{"formula": "cubic PtSbSe", "sg": "P213", "xc": "HSE06", "electronic density of states near the Fermi level (within about 0.4 eV) [states/eV per atom]": 0.330}
{"formula": "monoclinic AlSnGaNi2", "sg": "P2/m", "xc": "r²SCAN", "electronic density of states near the Fermi level (within about 0.4 eV) [states/eV per atom]": 0.235}
{"formula": "tetragonal La3GdO", "sg": "P4/mmm", "xc": "PBEsol", "electronic density of states near the Fermi level (within about 0.4 eV) [states/eV per atom]": 1.244, "G_VRH [GPa]": 32.67, "Hill-averaged Young's modulus [GPa]": 81.87, "C11 [GPa]": 88.54, "C12 [GPa]": 36.47, "C13 [GPa]": 38.83}
{"formula": "Hf2TiNi4Ge4", "sg": "Immm", "case": "+1.6% uniaxial strain along [010], other dimensions held", "xc": "SG4", "electronic density of states near the Fermi level (within about 0.4 eV) [states/eV per atom]": 0.461, "total energy per atom referenced to zero strain [meV per atom]": 2.745, "uniaxial stress (tension positive) [GPa]": 4.072}
{"formula": "VNbTaO6", "sg": "P42nm", "case": "spins ferromagnetic", "xc": "optPBE-vdW", "electronic density of states near the Fermi level (within about 0.4 eV) [states/eV per atom]": 0.363, "spin polarization ratio near the Fermi energy [%]": 47.20, "largest local magnetic moment (spin contribution) [μ_B]": 2.216}
{"formula": "SrPdIn3Ga", "sg": "Cm", "case": "-0.5% uniaxial strain along [010]", "xc": "PBEsol", "electronic density of states near the Fermi level (within about 0.4 eV) [states/eV per atom]": 0.381, "total energy per atom referenced to zero strain [meV per atom]": 0.154, "uniaxial stress (tension positive) [GPa]": -0.410}
{"formula": "orthorhombic Ir3Ru3ZrHf2Sc3", "sg": "Imm2", "case": "-2.25% biaxial strain in the (010) plane, other dimensions held", "xc": "HSE06", "electronic density of states near the Fermi level (within about 0.4 eV) [states/eV per atom]": 0.165}
{"formula": "rhombohedral Al12Ni3CuNb8", "sg": "R-3m", "xc": "vdW-DF-cx", "electronic density of states near the Fermi level (within about 0.4 eV) [states/eV per atom]": 0.577}
{"formula": "orthorhombic BiIn3Au2Cu10", "sg": "Pmmm", "case": "on the lattice of Pd10Au2In3Bi", "xc": "PBEsol", "electronic density of states near the Fermi level (within about 0.4 eV) [states/eV per atom]": 0.326}
{"formula": "tetragonal NpSi3", "sg": "P4/mmm", "case": "+2.4% biaxial strain in the (001) plane, other dimensions held", "xc": "PBEsol+SOC", "electronic density of states near the Fermi level (within about 0.4 eV) [states/eV per atom]": 1.044, "largest local magnetic moment (spin contribution) [μ_B]": 1.648, "largest single-atom μ_orb (magnitude) [μ_B]": 1.276}
{"formula": "YRu3AlSn", "sg": "P-6m2", "xc": "HISS", "electronic density of states near the Fermi level (within about 0.4 eV) [states/eV per atom]": 0.517}
{"formula": "Cu3AgAl3", "sg": "P1", "case": "P1 order with 42% unlike pairs", "xc": "r2SCAN+SOC", "electronic density of states near the Fermi level (within about 0.4 eV) [states/eV per atom]": 0.262}
{"formula": "monoclinic IrU", "sg": "P21/c", "case": "+4.5% uniaxial strain along [010]", "xc": "optPBE-vdW", "electronic density of states near the Fermi level (within about 0.4 eV) [states/eV per atom]": 2.460, "spin polarization ratio near the Fermi energy [%]": 48.09, "largest local magnetic moment (spin contribution) [μ_B]": 1.480, "experiment": "unstrained IrU (P21/c): ordered moment = 0.6 μB (for U)"}
{"formula": "tetragonal PtCo2W", "sg": "I-4m2", "case": "spins ferromagnetic", "xc": "PBEsol", "electronic density of states near the Fermi level (within about 0.4 eV) [states/eV per atom]": 0.987, "spin polarization ratio near the Fermi energy [%]": -32.56, "largest local magnetic moment (spin contribution) [μ_B]": 0.926}
{"formula": "ZrTiN2", "sg": "Cm", "xc": "LDA", "electronic density of states near the Fermi level (within about 0.4 eV) [states/eV per atom]": 0.395}
{"formula": "HfTi2PdNi3P4", "sg": "Pm", "xc": "MS-B86bl", "electronic density of states near the Fermi level (within about 0.4 eV) [states/eV per atom]": 0.343}
{"formula": "monoclinic Zr3Hf2Se4Te6", "sg": "Cm", "case": "-4.5% uniaxial strain along [100]", "xc": "LDA", "electronic density of states near the Fermi level (within about 0.4 eV) [states/eV per atom]": 0.288}
{"formula": "orthorhombic Ta4TiHf3Si4", "sg": "Amm2", "case": "-3% uniaxial strain along [010]", "xc": "BEEF-vdW", "electronic density of states near the Fermi level (within about 0.4 eV) [states/eV per atom]": 0.498, "total energy per atom referenced to zero strain [meV per atom]": 18.47, "uniaxial stress (tension positive) [GPa]": -11.49}
{"formula": "triclinic Ni2CoSb8", "sg": "P-1", "xc": "PBEsol", "electronic density of states near the Fermi level (within about 0.4 eV) [states/eV per atom]": 0.483}
{"formula": "orthorhombic Hg4Pd4La3", "sg": "Immm", "xc": "optB88-vdW", "electronic density of states near the Fermi level (within about 0.4 eV) [states/eV per atom]": 0.554}
{"formula": "rhombohedral Pd4SrO8", "sg": "R-3m", "xc": "PBEsol", "electronic density of states near the Fermi level (within about 0.4 eV) [states/eV per atom]": 0.798}
{"formula": "monoclinic PtVSe2Te2", "sg": "Cm", "case": "spins parallel", "xc": "HISS", "electronic density of states near the Fermi level (within about 0.4 eV) [states/eV per atom]": 0.173, "spin polarization ratio near the Fermi energy [%]": 16.47, "largest local magnetic moment (spin contribution) [μ_B]": 1.448}
{"formula": "AuCuBr6", "sg": "P-3", "xc": "LDA", "electronic density of states near the Fermi level (within about 0.4 eV) [states/eV per atom]": 1.080}
{"formula": "tetragonal Al2CuCoIr2Ti2", "sg": "P-4m2", "case": "spins up-up-down", "xc": "r²SCAN", "electronic density of states near the Fermi level (within about 0.4 eV) [states/eV per atom]": 0.488, "spin polarization ratio near the Fermi energy [%]": 9.85, "largest local magnetic moment (spin contribution) [μ_B]": 1.478, "energy relative to the state initialized with parallel spins [meV per Co atom]": 33.30}
{"formula": "trigonal CuNi2Sc3", "sg": "P-3m1", "case": "-2.4% biaxial strain in the (0001) plane, other dimensions held", "xc": "HISS", "electronic density of states near the Fermi level (within about 0.4 eV) [states/eV per atom]": 0.479, "total energy per atom referenced to zero strain [meV per atom]": 15.54, "avg. in-plane stress (+ = tension) [GPa]": -6.746}
{"formula": "rhombohedral ZrSc8N6", "sg": "R-3", "case": "at 4.5 GPa", "xc": "MS-PBEl", "electronic density of states near the Fermi level (within about 0.4 eV) [states/eV per atom]": 0.330}
{"formula": "Ta3FePt", "sg": "Cmme", "xc": "vdW-DF2", "electronic density of states near the Fermi level (within about 0.4 eV) [states/eV per atom]": 0.886, "spin polarization ratio near the Fermi energy [%]": -8.56, "largest local magnetic moment (spin contribution) [μ_B]": 1.998}
{"formula": "high-temperature V3O5", "sg": "C2/c", "case": "at 2.5 GPa", "xc": "PBEsol", "electronic density of states near the Fermi level (within about 0.4 eV) [states/eV per atom]": 0.644, "spin polarization ratio near the Fermi energy [%]": 76.67, "largest local magnetic moment (spin contribution) [μ_B]": 1.625, "experiment": "V3O5 (P2/c) at ambient pressure: ordered moment = 1.05 μB (for V, 1.5 K, neutron powder diffraction)"}
{"formula": "orthorhombic Sn3Pd", "sg": "Cmce", "case": "+1% biaxial strain in the (001) plane, other dimensions held", "xc": "PBEsol", "electronic density of states near the Fermi level (within about 0.4 eV) [states/eV per atom]": 0.376, "total energy per atom referenced to zero strain [meV per atom]": 1.965, "avg. in-plane stress (+ = tension) [GPa]": 1.653}
{"formula": "orthorhombic Ga3Ru8V4Si", "sg": "Pmmm", "xc": "PBEsol", "electronic density of states near the Fermi level (within about 0.4 eV) [states/eV per atom]": 0.560}
{"formula": "VCrC", "sg": "P-31m", "case": "on the lattice of VCrN", "xc": "r2SCAN+rVV10", "electronic density of states near the Fermi level (within about 0.4 eV) [states/eV per atom]": 0.649}
{"formula": "KAgBa2Sb2", "sg": "P-6m2", "xc": "r2SCAN+SOC", "electronic density of states near the Fermi level (within about 0.4 eV) [states/eV per atom]": 0.240}